According to DFT (r2SCAN), the (10-10) surface plane of hcp Y (P6_3/mmc, hexagonal) (t_film = 18.7 Å) has a work function of 3.4 eV. Experiment gives Y (hcp, P63/mmc) a work function of 3.1 eV (polycrystal).
According to BLYP, zircon-type VLuO4 has a computed smallest direct gap of 2.945 eV. Experiment gives it a band gap of 3.76 eV (optical absorption).
At the DFT-PBEsol level, B3NP2 (Imm2, orthorhombic) shows a computed widest gap near the Fermi level of 0.563 eV and a computed gap between filled and empty levels of 0.563 eV.
At the DFT (LDA) level, a two-dimensional crystal of PdAs2 (I4/mmm, tetragonal) (5L) shows a work function of 4.8 eV.
At the DFT-PBE level, Cd substituting for In (site 1 of 2) in AgCuIn2Te4 (I-4) (1 in 8) shows a lattice constant a of 6.409 Å, a lattice constant c of 12.76 Å, a mean distance from the doped site to its 4 nearest neighbours of 2.836 Å and a change in volume per atom of -0.700 %.
At the HSE06@PBE level, Bi3AgNa2S6 (P-1, triclinic) shows a computed widest gap near the Fermi level of 1.581 eV and a computed gap between filled and empty levels of 1.581 eV.
At the PET-OMat-S (machine-learned potential) level, BAlAsSb (Cm, monoclinic) shows a shear modulus (Hill average) of 44.19 GPa, a Young's modulus (Hill average) of 109.5 GPa and a highest zone-centre vibration of the computed cell of 568.8 cm⁻¹.
At the DFT (LDA) level, the (110) surface plane of ScYN2 (P4/mmm, tetragonal) (t_film = 7.1 Å) shows an electron affinity of 3.4 eV.
At the DFT-PBE level, the (001) surface of IrPd2NiGe2 (P-4m2) (19.3 Å film) shows a computed band gap of 0.0 eV.
According to PET-OMAD-S+D3(BJ) (machine-learned potential), the Zn_Al defect in zinc-blende AlP (1 out of 16) has a substitution energy of 1.3 eV.
At the HSE06@PBE level, the (11-20) surface plane of NaSbSeTe (R3m, rhombohedral) (t_film = 8.4 Å) shows an ionization energy of 4.7 eV.
According to revPBE, the (111) surface plane of L12 Ni3Mn (Pm-3m, cubic) (t_film = 8.2 Å) has a density of states within about 0.2 eV of the Fermi level of 1.020 states/eV per atom, a spin polarisation near the Fermi level of -36.51 % and a largest spin moment on one atom of 3.568 μB.
According to r2SCAN+D3(BJ), a two-dimensional crystal of monoclinic As2Se3 (3L) has a cleavage energy of 0.4 J/m².
At the SevenNet-l3i5 (machine-learned potential) level, the neutral Co_Ni defect in Ni2CoSi6 (Immm, orthorhombic) (36-atom cell, μi = μi(pure element)) shows a formation energy of -0.5 eV.
At the SevenNet-l3i5 (machine-learned potential) level, the (100) surface plane of monoclinic Ga2O3 (t_film = 6.0 Å) shows a surface energy of 0.4 J/m².
At the MACE-MPA-0 (machine-learned potential) level, the neutral V_O defect (site 6 of 6) in In2Zn3O6 (R3m, rhombohedral) (33-atom cell, μi = μi(pure element)) shows a formation energy of 4.2 eV.
According to DFT-PBE, a (001)-oriented film of NiFe2O3 (film thickness ~13 Å) has a density of states within about 0.2 eV of the Fermi level of 0.765 states/eV per atom, a spin polarisation near the Fermi level of -88.22 % and a largest spin moment on one atom of 3.673 μB.
According to DFT-PBE, NbYO4 (P2_1, monoclinic) has an electron effective mass of 1.45 electron masses.
According to DFT-PBEsol, the (100) surface of HfTiO4 (C2/m) (15.4 Å film) has a computed smallest direct gap of 2.501 eV.
According to hybrid DFT (HSE06), a two-dimensional crystal of Sb2Se2Te (R3m, rhombohedral) (3L) has a computed band gap of 0.2 eV.
According to DFT-PBE, the neutral Mg_Zn defect in ZnMgSi2N4 (P2_1, monoclinic) (supercell size: 32 atoms) has a computed widest gap near the Fermi level of 3.825 eV and a computed gap between filled and empty levels of 3.825 eV.
According to DFT (LDA), a two-dimensional crystal of α-SnSe (Pnma, orthorhombic) (2L) has an ionization energy of 4.6 eV. In the lab, SnSe (orthorhombic (GeS-type, Pnma)) shows an ionisation energy of 4.92 eV ((100) face, XPS secondary cut-off).
At the r2SCAN+rVV10 level, TiSi3C4 (P3m1, trigonal) shows an electron effective mass of 0.91 electron masses.
At the HSE06@PBE level, the (001) surface of monoclinic HfO2 (P21/c) (13.1 Å film) shows a computed band gap of 5.5 eV. Experiment gives bulk HfO2 (monoclinic, P21/c) a band gap of 5.7 eV.
At the PBE+D3(BJ) level, a neutral S interstitial in MgCd2ZnS4 (Pm) (under -1.2% of biaxial strain in the (001) plane ({10-10} on the underlying hexagonal axes), 32-atom cell, from the pure elements) (remark: doubtful: it includes the strain energy of another functional's geometry) shows a formation energy of 0.9 eV.
At the MACE-MPA-0 (machine-learned potential) level, SnSiO4 (P321, trigonal) shows a formation energy of -2.2 eV per atom.
According to DFT-PBE, the (10-10) surface of TaNbC2 (P-3m1) (10.8 Å film) has a density of states within about 0.2 eV of the Fermi level of 0.438 states/eV per atom.
At the PBE+D3(BJ) level, a two-dimensional crystal of 1T-SnSe2 (P-3m1, trigonal) (5L) shows an ionization energy of 5.8 eV.
At the LAK level, dolomite-type BaB2TiO6 (R-3) shows a computed widest gap near the Fermi level of 3.107 eV and a computed gap between filled and empty levels of 3.107 eV.
At the hybrid DFT (HSE06) level, alpha-cristobalite SiO2 (P41212) shows a computed band gap of 7.4 eV. Experiment gives SiO2 (P3221) an optical gap of 8.5 eV (the onset of absorption, not the exciton's peak, at 80 K, by optical absorption, on a single crystal).
At the HSE06@PBE level, the Al_Hg defect in a sheet of HgSO4 (1 out of 4) (remark: doubtful) shows an ionization energy of 7.1 eV.
According to DFT-PBE, the (001) surface plane of Zr2HfN3 (I4/mmm, tetragonal) (t_film = 6.9 Å) has a mean distance to the nearest neighbour of 2.226 Å, a distance between the film's outermost nuclei of 4.704 Å and a shortest distance between two atoms of 2.157 Å.